monoclinic Sn2WZrS8 in C2/m, no. 12 | PBEsol | volume 23 Å³ per atom
cubic RuTiWTa in F-43m, no. 216, on the lattice of TaWMoRu | PBEsol (remark: without LO-TO splitting) | top optical phonon 286 cm⁻¹
AuNO2F6 in P2/m, at 2 GPa | HSE06+D3(BJ) | lowest optical phonon at the zone centre (negative if imaginary) 54.40 cm⁻¹
AlAs (aluminum arsenide), -1% biaxial strain in the (111) plane | r2SCAN+D4 | lowest optical phonon at the zone centre (negative if imaginary) 365.9 cm⁻¹ | mean electronic relative permittivity 8.125 | long-wavelength refractive index (mean over directions) 2.850 | birefringence (extraordinary less ordinary index) 0.020 [measured: unstrained AlAs (F-43m): electronic permittivity 8.16, refractive index 3.1 (approximate)]